Mg₄SnSiO₈ (space group #216) by DFT-r2SCAN → lattice parameter along the a axis 8.345 Å, mass density 4.252 g/cm³, mean distance to the closest neighbouring atom 1.867 Å, mean separation ⟨d⟩ between magnesium and its 6 closest neighbors 2.085 Å
Ga₅Al₂As₇ (space group #8), neutral arsenic interstitial, 42-atom cell by DFT-PBEsol → maximum host-atom displacement 1.293 Å
SrPd₂Ge₂ (space group #139), neutral strontium interstitial, 25-atom cell by LAK → average DOS within approximately ±0.4 eV of the Fermi level 0.389 states/eV per atom
lacunar spinel Mo₄GaSe₈, neutral molybdenum-on-selenium antisite defect (4-fold site), 26-atom cell, from the pure elements by DFT-PBE (remark: doubtful: it includes the strain energy of another functional's geometry) → E_f 3.82 eV
HfO2 (space group P42/nmc), (100) surface, 3.5 Å film by HSE06@PBE → calculated energy gap 5.70 eV [measured: bulk HfO2 (phase not stated): band gap = 5.9 eV]
InGaMgO₄ (space group #160), antimony dopant on a magnesium site, 1 in 4 by DFT-PBE → lattice parameter along the a axis 3.417 Å, c-axis lattice parameter 26.45 Å, average nearest-neighbor distance at the 4-coordinate dopant site 2.187 Å, lattice volume change on a per-atom basis 5.450 %
Ti₂CN (space group #164), (101̄0) slab, 7.8 Å film by DFT-r2SCAN → work function Φ 2.92 eV
ZrTiO4 (space group C2/m) by DFT-PBEsol → calculated energy gap 3.36 eV [measured: ZrTiO4 (alloy, Pbcn): band gap = 3.65 eV (diffuse reflectance at room temperature)]
Zr, film, in (101̄0) orientation,, about 11 Å thick, with Ti for the outermost Zr by DFT (LDA) → average DOS within approximately ±0.2 eV of the Fermi level 1.736 states/eV per atom, maximum local spin moment 0.000 Bohr magnetons
ScIn₂AlN₄ (space group #8) by r²SCAN+SOC (remark: doubtful) → reciprocal of the direction-averaged inverse hole effective mass 1.185 mₑ
MgCd₂ZnTe₄ (space group #8), (010) slab, 9.2 Å film by PET-OMat-S (machine-learned potential) → specific surface energy 0.21 J/m²
TiCrN2 (space group P4/mmm) by DFT-PBEsol → min. optical phonon freq. at Γ (imag. as negative) 151.1 cm-1
ThPd₄Al₈ (space group #139), zinc dopant on a palladium site, 25% Zn by DFT-r2SCAN → average DOS within approximately ±0.4 eV of the Fermi level 0.283 states/eV per atom
Ag₃Zn₃CdSn (space group #25), gallium dopant on a tin site, 1 in 4 by PET-OMat-S (machine-learned potential) → substitution energy E_sub 0.10 eV
SnGe₃Si₂N₈ (space group #6), neutral nitrogen vacancy (site 8 of 8), 28-atom cell, from the pure elements by DFT-PBEsol → E_f 4.13 eV
Mg₂Zn₂S₃Se (space group #156), (112̄0) slab, 7.9 Å film by PBE0@PBE → E_vac − E_CBM 2.75 eV
2H-MoTe₂, two-dimensional crystal, 3 layers by GLLB-SC → calculated energy gap 1.45 eV [measured: MoTe2 (1H hexagonal monolayer, P63/mmc): band gap = 1.9 eV (monolayer, film, 9 K, scanning tunneling spectroscopy)]
ScInSiGeO₇ (space group #1) by DFT-PBE (remark: doubtful) → mean separation ⟨d⟩ between germanium and its 4 closest neighbors 1.764 Å
wurtzite CdS (space group P63mc), (11-20) surface, 4.1 Å film by HSE06@PBE → VBM depth below vacuum 6.81 eV [measured: CdS (P63mc): ionisation energy = 7.21 eV]
MoSnS₄ (space group #187), antimony dopant on a tin site, 1 in 4 by DFT (LDA) → calculated highest occupied to lowest unoccupied eigenvalue gap 0.000 eV
Sc2ZnSnO6 (space group R3) by DFT-PBEsol → Voigt–Reuss–Hill shear modulus 64.04 GPa, isotropic Young's modulus in the Voigt–Reuss–Hill (VRH) scheme 170.6 GPa, C11 285.4 GPa, C12 152.3 GPa
Mg₆HgSn (space group #123), neutral mercury vacancy, 32-atom cell, from the pure elements by DFT-r2SCAN (remark: doubtful: it includes the strain energy of another functional's geometry) → E_f 1.58 eV
V (space group Im-3m), (311) surface, 5.0 Å film by DFT-PBE → specific surface energy 2.77 J/m² [measured: V (bcc, Im-3m): mean surface energy = 2.5 J/m²]
Sr₂FeO₃Cl (space group #129) by DFT-PBEsol (remark: not the ground state) → atomic volume 15.3 Å3/atom [measured: volume = 15.72 Å³/atom (diffraction)]
MgScAlO4 (space group R3m), (11-20) surface, 6.5 Å film by DFT-HSE06 → VBM depth below vacuum 6.84 eV
hcp Co (space group P63/mmc), (0001) surface, 14.1 Å film by DFT-PBE → total magnetic moment per atom 1.61 μ_B/atom
FeMnSSe (space group #160), (112̄0) slab, 3.5 Å film by DFT-PBEsol → work function Φ 4.82 eV
Lu₂CdS₄ (space group #141), neutral sulfur-on-cadmium antisite defect, 28-atom cell by HSE06@PBE → calculated max. energy gap near E_F 1.890 eV, calculated highest occupied to lowest unoccupied eigenvalue gap 1.890 eV [measured: undoped Lu2CdS4 (Fd-3m): band gap = 2.5 eV (powder, 300 K, optical)]
ordered Hf₀.₅Ti₀.₅N (space group #123) by DFT-r2SCAN → atomic volume 10.7 Å3/atom
Fe2Pt8Co5Ni (space group I-42m) by DFT-PBE → total magnetic moment per atom 1.11 μ_B/atom
GeC7 (space group P-43m), neutral H interstitial, 64-atom cell by DFT (LDA) → calculated max. energy gap near E_F 1.192 eV, calculated highest occupied to lowest unoccupied eigenvalue gap 0.310 eV
WAl₁₂ (space group #204) by DFT-PBE → lattice parameter along the a axis 7.592 Å [measured: a = 7.58 Å (WAl12 type)]